orthorhombic zirconium germanate (space group Cmmm), at a pressure of 4.5 GPa | PET-OMat-S (machine-learned potential) | average volume per atom: 11.2 Å³ per atom; vs expt.: ZrGeO4 (I41/a) at ambient pressure: volume 10.41 Å³/atom (diffraction)
tetragonal chromium nitride (space group I4/mmm), -4.5% equibiaxial strain in (001) | PBEsol | cell parameter a: 2.754 Å | unit-cell edge length c: 4.131 Å | mass density: 6.995 g/cm³ | mean nearest-neighbour (NN) spacing: 1.948 Å | minimum first-shell coordination distance d_min of Cr: 1.948 Å | longest Cr–neighbour distance in the first coordination sphere: 2.065 Å; vs expt.: unstrained CrN (cubic, Fm-3m): density 6.14 g/cm³ (theoretical)
orthorhombic MgZnSnO4 (space group Imma) | PBEsol | conduction-band effective mass: 0.22 m0
Pb2CdWO6 (space group Imm2) | PBEsol | formation enthalpy: -1.58 eV per atom